- Hf3GeC2 (10-11) surface (space group P6_3/mmc, no. 194): DFT-r2SCAN γ_surf 2.2 J/m²
- Li2Ti4O9 (space group P-3c1): Boltzmann equation in r2SCAN relative coherence contribution to the lattice thermal conductivity at 300 K (BTE, r2SCAN) 20.09 %, κ_L,max/κ_L,min at 300 K (r2SCAN, BTE) 1.11, κ_lat along the lowest-conductivity axis (T = 300 K, BTE, r²SCAN) 3.85 W m-1 K-1, mean fractional phonon linewidth at T = 300 K from r²SCAN Boltzmann transport calculations 3.55 %, r2SCAN direction-averaged lattice thermal conductivity κ_L at 300 K 3.99 W m-1 K-1
- TiMn2GaC2 (space group P6_3/mmc, no. 194): DFT-r2SCAN density ρ 6.32 g/cm³, energy relative to competing phases -1 meV atom⁻¹, energy of cohesion 5.31 eV/atom, density of states at the Fermi level 0.37 per eV per atom
- K3Cu3As2 (space group R-3m, no. 166): DFT-HSE06 theoretical E_g^dir 2.05 eV
- NaFeO2 (space group I-42d, no. 122): r2SCAN+U maximum local moment m_max 3.70 μ_B, μ_0M_s 0.00 T, energy by which FM order is favored over the best competing order -281 meV per magnetic atom [experiment: NaFeO2 (R-3m): saturation moment per atom 1.25 μB (in a saturating field, pulsed-field magnetization to 25 T); NaFeO2 (β, Pna21): ordered moment 4.2 μB (for Fe, 290 K)]
- K2SnO2 (space group P-1, no. 2): r2SCAN+rVV10 density ρ 3.59 g/cm³, energy relative to competing phases -7 meV atom⁻¹, energy of cohesion 3.78 eV/atom
- Hg2Cd (space group I4/mmm, no. 139), compare: elements: RPBE GGA-RPBE atomic volume 32.07 Å^3/atom, formation energy computed using the RPBE functional 0.171 eV/atom
- InSn2Te3 (space group P-3m1, no. 164): r2SCAN, intrinsic part, bands filled at 300 K r2SCAN SHC 44 ħ/e S/cm, r2SCAN spin Hall conductivity with spin polarization parallel to the spin current 12 ħ/e S/cm
- Au4HgIn3 (space group Pmm2): r2SCAN+rVV10 compression modulus 88 GPa
- Zr3Nb2Ge3 (space group P63/mcm): DFT-r2SCAN compression modulus 148 GPa
- HfO2 (010) surface (space group Pbcn, no. 60): DFT-r2SCAN γ_surf 1.5 J/m²
- MoBr3 (space group P6_3/mcm, no. 193): Boltzmann equation in r2SCAN+U+rVV10 κ_C/(κ_P + κ_C) at T = 300 K (r2SCAN+U phonon BTE) 1.38 %, mean phonon Γ/ω at 300 K (r2SCAN+U BTE) 1.40 %